Computed values

At the DSH level, a neutral H interstitial in Cs3SO4F (space group P-43m) (36-atom cell) shows a theoretical largest E_g near the Fermi energy of 7.665 eV, a theoretical energy gap between occupied and unoccupied states of 7.665 eV and a total magnetic moment per cell of 1 μ_B.
According to DFT-PBEsol, a lead-on-phosphorus substitution (Pb_P) (site 3 of 4) in beta-ZnP2 (site fraction 1/16) has a theoretical largest E_g near the Fermi energy of 0.202 eV and a theoretical energy gap between occupied and unoccupied states of 0.000 eV. When undoped ZnP2 (beta, monoclinic, P21/c) is measured, the band gap is 1.6 eV (exciton optical spectroscopy).
According to DFT-HSE06, tetragonal Mg2TiO4 has a theoretical largest E_g near the Fermi energy of 5.315 eV and a theoretical energy gap between occupied and unoccupied states of 5.315 eV.
At the TPSSh level, a zirconium-on-tin substitution (Zr_Sn) in Sr2PbO4-type Cd2SnO4 (site fraction 1/4) shows a theoretical largest E_g near the Fermi energy of 1.763 eV and a theoretical energy gap between occupied and unoccupied states of 1.763 eV.
At the DFT-HSE06 level, titanium on a lattice site (Ti_Si) in BC8 Si (site fraction 1/64) (remark: doubtful: the k-mesh, or the interpolation on it, may be too coarse) shows a theoretical largest E_g near the Fermi energy of 0.354 eV and a theoretical energy gap between occupied and unoccupied states of 0.354 eV. Measurements on undoped Si (BC8, Ia-3) find a band gap of 0.03 eV (direct).
At the DFT-HSE06 level, a lead-on-bismuth substitution (Pb_Bi) in a sheet of AlBiSe (site fraction 1/12) shows a theoretical largest E_g near the Fermi energy of 0.773 eV and a theoretical energy gap between occupied and unoccupied states of 0.000 eV.
According to HSE12s, neutral tellurium on the selenium site (Te_Se) in a sheet of In2TeSe (cell size N_atoms = 36) has a theoretical largest E_g near the Fermi energy of 2.006 eV and a theoretical energy gap between occupied and unoccupied states of 2.006 eV.
According to DFT-HSE06, a carbon-on-oxygen substitution (C_O) (site 1 of 3) in Ta2O5 (space group Cmmm, #65) (site fraction 1/20) has a theoretical largest E_g near the Fermi energy of 2.104 eV, a theoretical energy gap between occupied and unoccupied states of 2.104 eV, a total magnetic moment per cell of 2 μ_B and a largest atomic spin magnetic moment of 1.082 μ_B. As measured, undoped Ta2O5 (phase not stated) has a band gap of 3.9 eV.
At the DFT-HSE06 level, a mercury-on-zinc substitution (Hg_Zn) in Sr2MnZnO2S2 (space group Cm, #8) (site fraction 1/4) shows a theoretical largest E_g near the Fermi energy of 2.720 eV, a theoretical energy gap between occupied and unoccupied states of 2.720 eV, a total magnetic moment per cell of 0.000 μ_B and a largest atomic spin magnetic moment of 4.055 μ_B.
At the DFT-HSE06 level, Sr substituting for K (12-fold site) in K3Zn2F7 (space group I4/mmm) (1 in 6) shows a theoretical largest E_g near the Fermi energy of 6.095 eV and a theoretical energy gap between occupied and unoccupied states of 0.000 eV.
At the mBEEF level, a neutral tellurium self-interstitial (Te_i) in KInTe2 (space group I4/mcm, #140) (cell size N_atoms = 32) shows a theoretical largest E_g near the Fermi energy of 1.308 eV and a theoretical energy gap between occupied and unoccupied states of 1.308 eV.
According to DSH, a neutral vacancy on the hydrogen sublattice (V_H) in Mg2RuH6 (space group Fm-3m, #225) (cell size N_atoms = 72) (remark: doubtful) has a theoretical largest E_g near the Fermi energy of 2.062 eV.
At the r2SCANh level, a neutral vacancy on the selenium sublattice (V_Se) (site 4 of 7) in Mg2Cd4ZnSe7 (space group R3m, #160) (cell size N_atoms = 42) shows a theoretical largest E_g near the Fermi energy of 1.890 eV and a theoretical energy gap between occupied and unoccupied states of 1.890 eV.
According to DFT-HSE06, a niobium-on-titanium substitution (Nb_Ti) (site 1 of 3) in Li4Ti5O12 (space group C2/c, #15) (site fraction 1/10) (remark: doubtful: the k-mesh, or the interpolation on it, may be too coarse) has a theoretical largest E_g near the Fermi energy of 3.942 eV. As measured, Li4Ti5O12 (alloy, Fd-3m) has a band gap of 3.14 eV (film, 295 K, spectroscopic ellipsometry).
According to DFT-HSE06, a neutral Pb vacancy in LiZrRhPb (space group F-43m) (32-atom cell) has a theoretical largest E_g near the Fermi energy of 0.779 eV and a theoretical energy gap between occupied and unoccupied states of 0.000 eV.
According to DFT-HSE06, a phosphorus-on-sulfur substitution (P_S) in LiLuS2 (space group R-3m, #166) (site fraction 1/14) has a theoretical largest E_g near the Fermi energy of 1.396 eV, a theoretical energy gap between occupied and unoccupied states of 0.847 eV, a total magnetic moment per cell of 1 μ_B and a largest atomic spin magnetic moment of 0.530 μ_B.
At the DFT-HSE06 level, K3YB2O6 (space group Pnnm) shows a theoretical largest E_g near the Fermi energy of 4.790 eV and a theoretical energy gap between occupied and unoccupied states of 4.790 eV.
At the DFT-HSE06 level, Hf substituting for Y in YRhH6 (space group R-3m) (1 in 8) shows a theoretical largest E_g near the Fermi energy of 1.478 eV and a theoretical energy gap between occupied and unoccupied states of 0.000 eV.
At the sX-LDA level, GaAl6As7 (space group R3, #146) shows a theoretical largest E_g near the Fermi energy of 1.709 eV and a theoretical energy gap between occupied and unoccupied states of 1.709 eV.
According to DD-PBE0, an iron-on-indium substitution (Fe_In) (site 1 of 2) in cubic In2O3 (site fraction 1/16) has a theoretical largest E_g near the Fermi energy of 2.988 eV, a theoretical energy gap between occupied and unoccupied states of 2.988 eV, a total magnetic moment per cell of 5 μ_B and a largest atomic spin magnetic moment of 4.217 μ_B. Experimentally, undoped In2O3 (Ia-3) has a band gap of 2.8 eV (indirect).
According to DD-PBE0, Mo4S7Te (space group Cm, #8) has a theoretical largest E_g near the Fermi energy of 0.975 eV and a theoretical energy gap between occupied and unoccupied states of 0.975 eV.
According to DFT-HSE06, an indium-on-mercury substitution (In_Hg) in Cu2HgSiSeTe3 (space group Cm, #8) (site fraction 1/4) has a theoretical largest E_g near the Fermi energy of 0.290 eV and a theoretical energy gap between occupied and unoccupied states of 0.000 eV.
At the DFT-HSE06 level, neutral gallium on the arsenic site (Ga_As) (site 3 of 4) in InGa5P2As4 (space group Pmm2, #25) (cell size N_atoms = 24) shows a theoretical largest E_g near the Fermi energy of 0.255 eV and a theoretical energy gap between occupied and unoccupied states of 0.000 eV.
At the N12-SX level, In5Al2N2P5 (space group Imm2) shows a theoretical largest E_g near the Fermi energy of 0.667 eV and a theoretical energy gap between occupied and unoccupied states of 0.667 eV.